Calculations on ordered CaPb₂Se₁.₅S₁.₅ (space group P2/m, No. 10) with DFT-LDA yield a calculated band-gap energy of 0.80 eV.
With PBEsol0, we obtain for PbGe₃Te₄ (space group R3m, No. 160) (under 3 GPa pressure) a calculated band-gap energy of 1.50 eV.
With r2SCAN+D3(BJ), we obtain for C₂₀H₁₂N₄NiS₈ (space group P1̄, No. 2) (under 1 GPa pressure) a magnetic moment of 0.02 μB per atom.
Calculations on CaSr₂NAs (space group P4/mmm, No. 123) with r²SCAN yield a hole effective mass m_h* harmonically averaged over directions of 0.245 m0.
With HSE, we obtain for Si₂H₂Cl₄ (space group P2₁/c, No. 14) (+1.5% [001] uniaxial strain, lateral dimensions fixed) a calculated smallest direct gap of 5.808 eV.
Calculations on Sr₆TeS₄Se (space group C2/m, No. 12) (under 2 GPa pressure) with SCAN+rVV10 (remark: doubtful) yield an average electron effective mass of 0.39 m0.
With GGA-PBEsol, we obtain for Ni12In2AlGa (space group I4/mmm) (-0.8% biaxial strain in the (001) plane) a magnetic moment of 0.17 μB per atom.
With GGA-PBEsol, we obtain for Cu₉PtZn₂Ni₃ (space group Cm, No. 8) a density of 10.22 g/cm^3, an average nearest-neighbor distance of 2.497 Å, an a of 4.404 Å, a unit cell dimension b of 7.646 Å, a unit-cell parameter c of 10.45 Å and a conventional unit-cell parameter β of 97.58 °.
Calculations on Ga₆As₃P₂Sb (space group Cm, No. 8) (+2% [001] uniaxial strain) with r²SCAN yield a lowest photon energy hν with α ≥ 10 μm⁻¹ of 1.605 eV, a reflectance (589 nm) of 41.82 %, a 589 nm refractive index of 4.182, an extinction coefficient k at 589 nm of 1.378, a 193 nm refractive index of 1.184 and an extinction coefficient k at 193 nm of 2.553.
Calculations on Ge₅C₃ (space group P4̄3m, No. 215) with GGA-PBEsol yield a formation energy from the elements of 0.60 eV atom⁻¹.
Calculations on Pb₃Ni₂IrLa₃ (space group P6̄2m, No. 189) (-0.75% isotropic strain within the (0001) plane) with r²SCAN yield a mean atomic volume of 23.4 Å³/atom.
With r²SCAN, we obtain for PbV₄C₂As (space group P6̄m2, No. 187) an incompressibility of 166 GPa.
Measurements on C5FeO5 (C2/c) find a = 11.71, b = 6.8, c = 9.28 Å (X-ray diffraction, on the paper's own axes). With HSE06+D3, we obtain for C5FeO5 (space group C2/c) an a of 11.73 Å, a unit cell dimension b of 6.744 Å, a unit-cell parameter c of 9.305 Å, a density of 1.860 g/cm^3, an average nearest-neighbor distance of 1.202 Å and a conventional unit-cell parameter β of 108.1 °.
With GGA-PBEsol, we obtain for Lu2ScAlO6 (space group C2/m) (+3% uniaxial strain along [010], other dimensions held) a lowest ω_opt(Γ) (< 0 if imaginary) of -52.66 1/cm, a direction-averaged optical dielectric constant of 4.523 and a static refractive index n(0) averaged over directions of 2.127.
With r²SCAN, we obtain for Ni₃Ir (space group C2/m, No. 12) an a of 8.439 Å, a unit cell dimension b of 2.582 Å, a unit-cell parameter c of 4.366 Å, a density of 13.08 g/cm^3, an average nearest-neighbor distance of 2.519 Å and a conventional unit-cell parameter β of 100.6 °.
Calculations on C₂H₆Br₂SSe (space group P2₁/c, No. 14) (under 1 GPa pressure) with r2SCAN+D3(BJ) yield a lowest ω_opt(Γ) (< 0 if imaginary) of 19.11 1/cm.
Calculations on InNa₂H₅ (space group P4/mmm, No. 123) with DFT-LDA yield a formation energy from the elements of -0.05 eV atom⁻¹.
With GGA-PBEsol, we obtain for Co₇Nb₂ (space group C2/m, No. 12) (+0.8% isotropic strain within the (100) plane) a calculated band-gap energy of 0.00 eV.
Calculations on AlMn₃Cr₂ (space group P4/mmm, No. 123) with rMS-RPBEl yield a mean atomic volume of 11.2 Å³/atom.
Calculations on Ca4BiTe2Br (space group P2) with r²SCAN yield a hole effective mass m_h* harmonically averaged over directions of 0.576 m0 and a ΔE vs. I4/mmm order of 8.610 meV atom⁻¹.
With r²SCAN, we obtain for Mg3Zn3S5Se (space group P1) (+2.4% uniaxial strain along [100], other dimensions held) a hole effective mass m_h* harmonically averaged over directions of 0.597 m0, a strain energy of 3.752 meV atom⁻¹ and an applied uniaxial stress (σ > 0 for tension) of 2.406 GPa.
With r²SCAN, we obtain for ordered Cd₀.₂₅Zn₀.₇₅Se₀.₇₅Te₀.₂₅ (space group Imm2, No. 44) a hole effective mass m_h* harmonically averaged over directions of 0.273 m0 and a ΔE vs. R3m order of 2.876 meV atom⁻¹.
With GGA-PBEsol, we obtain for ordered CuGa₀.₅Al₀.₅O₂ (space group P3̄m1, No. 164) (+1.6% isotropic strain within the (0001) plane) a strain energy of 3.500 meV atom⁻¹.
With PET-OMAD-S (machine-learned potential), we obtain for ordered ScSi₀.₂₅Ge₀.₇₅ (space group P1̄, No. 2) (P1̄ configuration, 25% heteroatomic pairs) a formation energy from the elements of -0.91 eV atom⁻¹.
In the lab, Mg2GeO4 (spinel, Fd-3m) shows an optical gap of 5.1 eV (film, spectroscopic ellipsometry). Calculations on Mg₂GeO₄ (space group Cmc2₁, No. 36) with HSE yield a calculated band-gap energy of 5.34 eV.
With r²SCAN, we obtain for InLaCa₂S₄ (space group P2/m, No. 10) (-1.2% isotropic strain within the (001) plane) a mean atomic volume of 25.3 Å³/atom.
Calculations on Cr₄CP₃ (space group C2, No. 5) (under 12 GPa pressure) with r²SCAN yield a calculated band-gap energy of 0.00 eV.
Calculations on YCuS2 (space group C2/m) with HSE yield a calculated smallest direct gap of 2.549 eV.
With v2-sregTM, we obtain for MnAu2Ag6 (space group P-1) (+2% uniaxial strain along [100]) a magnetic moment of 0.47 μB per atom.
With PET-OMAD-S (machine-learned potential), we obtain for Ge₃SeTe₂ (space group Immm, No. 71) (remark: without LO-TO splitting) a highest Γ-point phonon frequency of 147 1/cm.
With DFT-LDA, we obtain for Al₄Cu₂Rh (space group Cmmm, No. 65) (-2% isotropic strain within the (001) plane) a calculated band-gap energy of 0.00 eV.
Calculations on Ga₅Ru₂Sr (space group Immm, No. 71) (sheared by +1.5% between the [010] and [100] axes) with r2SCAN+rVV10 yield a calculated band-gap energy of 0.00 eV.